Computed values

tetragonal CdAgPd2 [I4/mmm, No. 139] by r2SCAN → density 10.91 g/cm³, energy above competing phases -11 meV/atom, cohesive energy 3.33 eV/atom, states at Fermi level 0.22 per eV per atom
alpha-MgH2 [P42/mnm, No. 136] by HSE06 → volume 10.1 Å³/atom [observed: volume = 10.27 Å³/atom (diffraction)]
rhombohedral HfBeO3 [R-3c, No. 167] by r2SCAN → volume 10.4 Å³/atom
ScOBr [Pnma] by r2SCAN+rVV10 → density 3.64 g/cm³, cohesive energy 5.85 eV/atom
hexagonal IrWB4 [P-6m2, No. 187] by r2SCAN → density 12.38 g/cm³, energy above competing phases 59 meV/atom, cohesive energy 6.88 eV/atom, states at Fermi level 0.31 per eV per atom
monoclinic AlGaBiYO6 [P21, No. 4] by r2SCAN → magnetic moment 0.00 μB/atom
hcp Hf [P63/mmc, No. 194] by Ziman's formula (on r2SCAN's electron-phonon coupling, with PBEsol's spin-orbit correction) → rise of the phonon-limited resistivity with temperature at 300 K in r2SCAN, with any correction for spin-orbit coupling 0.346 % per K
monoclinic Al2Cu8Si [C2/m, No. 12] by r2SCAN → mean ε2 of the transitions between bands from 800 to 2500 nm 30.3, mean absorption of a small sphere in water from 700 to 1350 nm 3.3 μm² per μm³, mean absorption of a small sphere in water from 400 to 700 nm 19.6 μm² per μm³
orthorhombic Mg2Si5O12 [Ima2, No. 46] by r2SCAN → density 2.32 g/cm³, energy above competing phases 42 meV/atom, cohesive energy 6.21 eV/atom
monoclinic Y3Te2Se2 [C2/m, No. 12] by r2SCAN+rVV10 → density 5.37 g/cm³, energy above competing phases 16 meV/atom, cohesive energy 5.26 eV/atom, states at Fermi level 0.32 per eV per atom
MgZrSb [Pnma] by r2SCAN → formation energy -0.39 eV/atom
Ru2SiS4 [Fd-3m], (111) surface by r2SCAN → surface energy 0.77 J/m2
rhombohedral Tc3MoZrSc [R3m, No. 160], spin-orbit: if heavy by anisotropic Eliashberg theory in r2SCAN → superconducting temperature by anisotropic Eliashberg theory in r2SCAN, with any correction for spin-orbit coupling 8.8 K
rhombohedral VCuO3 [R3c, No. 161] by r2SCAN+U → shear modulus 36 GPa, Young's modulus 100 GPa
orthorhombic Sn2K2O3 [Pmmn, No. 59] by r2SCAN+rVV10 → volume 20.4 Å³/atom [observed: Sn2K2O3 (R-3m): volume = 21.28 Å³/atom (diffraction)]
monoclinic Ta2Al2BeO9 [Cc, No. 9] by r2SCAN → volume 9.9 Å³/atom
monoclinic Pt2GeP2S [Pc, No. 7], temperature: 300 by HSE06 → lattice thermal conductivity along c at 300 K by the Boltzmann equation in HSE06 46.42 W/(m K)
orthorhombic Be2MgS3 [Cmc21, No. 36], temperature: 300 by Boltzmann equation in the hybrid HSE06 → mean lattice thermal conductivity at 300 K by the Boltzmann equation in HSE06 26.03 W/(m K), lattice thermal conductivity in its worst direction at 300 K by the Boltzmann equation in HSE06 24.48 W/(m K), ratio of the best direction's lattice thermal conductivity to the worst's at 300 K by the Boltzmann equation in HSE06 1.11, mean width of the phonons, as a share of their frequency, at 300 K by the Boltzmann equation in HSE06 0.61 %, share of the lattice thermal conductivity that is tunnelling between modes at 300 K by the Boltzmann equation in HSE06 0.77 %
cubic CoBiTe(100) slab [P213, No. 198], without spin polarization by r2SCAN+rVV10 (remark: may be polar) → surface energy 0.95 J/m2
LiMg3Pd3GeSb2 [Imm2] by r2SCAN+rVV10, from the optical spectrum → plasma energy of the free electrons 5.14 eV
trigonal AlGa2LaN4(0001) slab [P3121, No. 152], alt. termination by r2SCAN (remark: may be polar) → surface energy 2.60 J/m2
cubic Ni2B [Fm-3m, No. 225] by r2SCAN → bulk modulus 248 GPa [observed: Ni2B (I4/mcm): bulk modulus = 236.8 GPa (powder, high-pressure X-ray diffraction)]
tetragonal Mn3Cu3O8 [P43212, No. 96] by r2SCAN+U → density 5.61 g/cm³, energy above competing phases 8 meV/atom
rutile MgF2 [P42/mnm] by r2SCAN+rVV10 → density 3.21 g/cm³, energy above competing phases -3810 meV/atom, cohesive energy 5.07 eV/atom [observed: density = 3.15 g/cm³ (sellaite, given as specific gravity), cohesive energy = 1471 kJ/mol, or 5.082 eV per atom (atomization energy of the solid, per formula unit)]